* NiPtW2 (space group Pmmm, No. 47), +1.5% isotropic strain within the (001) plane: PBE (remark: without LO-TO splitting) highest optical phonon frequency at Γ 221 1/cm
* ordered Ge0.75Sn0.25 (space group P-3m1, No. 164), +0.8% isotropic strain within the (0001) plane: PBE (remark: without LO-TO splitting) highest optical phonon frequency at Γ 247 1/cm
* SnHfO4 (space group Cmmm, No. 65): PBE (remark: without LO-TO splitting) highest optical phonon frequency at Γ 724 1/cm
* FeAlBi2O6 (space group Amm2, No. 38): MACE-MPA-0 (machine-learned potential) (remark: without LO-TO splitting) highest optical phonon frequency at Γ 643 1/cm
* BiAgO2 (space group R-3m, No. 166), under biaxial strain of +1.5% in the (0001) plane, other dimensions fixed: PBE (remark: without LO-TO splitting) highest optical phonon frequency at Γ 503 1/cm
* TiZr2WSi4 (space group Pm, No. 6): SevenNet-0 (machine-learned potential) (remark: without LO-TO splitting) highest optical phonon frequency at Γ 382 1/cm
* TaC (space group P-6m2), on the lattice of MoC: PET-MAD-S 1.6 (machine-learned potential) (remark: without LO-TO splitting) highest optical phonon frequency at Γ 568 1/cm
* L21 Zn2CuAu: PBE+D3 (remark: without LO-TO splitting) highest optical phonon frequency at Γ 163 1/cm
* PtNi2GeSi2 (space group Pmm2): PET-OMat-S (machine-learned potential) (remark: without LO-TO splitting) highest optical phonon frequency at Γ 415 1/cm
* PbF2 (space group Fm-3m): PBEsol (remark: without LO-TO splitting) highest optical phonon frequency at Γ 249 1/cm [expt.: highest zone-centre phonon 257 cm⁻¹ (300 K, Raman scattering)]
* Na2GeS3 (space group Cmc2_1, No. 36): MACE-MPA-0+D3(BJ) (machine-learned potential) (remark: without LO-TO splitting) highest optical phonon frequency at Γ 400 1/cm
* PtZrSi (space group Pnma, No. 62), +3% isotropic strain within the (001) plane: MACE-MPA-0 (machine-learned potential) (remark: without LO-TO splitting) highest optical phonon frequency at Γ 317 1/cm
* CdZnSSe (space group P3m1), at 6 GPa: LDA (remark: without LO-TO splitting) highest optical phonon frequency at Γ 318 1/cm
* Al2NiRh (space group P4/mmm, No. 123), 4.5 GPa: PBE (remark: without LO-TO splitting) highest optical phonon frequency at Γ 401 1/cm
* PbGe7 (space group Pmm2): r2SCAN (remark: without LO-TO splitting) highest optical phonon frequency at Γ 281 1/cm
* 1T-PtSe2 (space group P-3m1), -1% biaxial strain in the (0001) plane: PBE+D3(BJ) (remark: without LO-TO splitting) highest optical phonon frequency at Γ 219 1/cm
* Ag3Li3F5Br (space group P3m1, No. 156): SevenNet-l3i5 (machine-learned potential) (remark: without LO-TO splitting) highest optical phonon frequency at Γ 489 1/cm
* MoSSe, two-dimensional (2D) nanosheet, ε_biax = +3% in plane: vdW-DF-cx (remark: without LO-TO splitting) highest optical phonon frequency at Γ 421 1/cm
* breithauptite (NiSb), under uniaxial strain of +1% in the [0001] direction: LDA (remark: without LO-TO splitting) highest optical phonon frequency at Γ 256 1/cm
* TiW (space group Pm-3m): EAM (force field) (remark: without LO-TO splitting) highest optical phonon frequency at Γ 251 1/cm
* AuCu3-type Sn3Y (space group Pm-3m, No. 221), in the YPb3 lattice: PET-MAD-S 1.6 (machine-learned potential) (remark: without LO-TO splitting) highest optical phonon frequency at Γ 112 1/cm
* SnSiO4 (space group Cmmm): MACE-MPA-0+D3(BJ) (machine-learned potential) (remark: without LO-TO splitting) highest optical phonon frequency at Γ 836 1/cm
* TaSiC2 (space group P3m1, No. 156): SevenNet-0 (machine-learned potential) (remark: without LO-TO splitting) highest optical phonon frequency at Γ 783 1/cm
* SnSi3Ge4 (space group P-43m): PBE (remark: without LO-TO splitting) highest optical phonon frequency at Γ 376 1/cm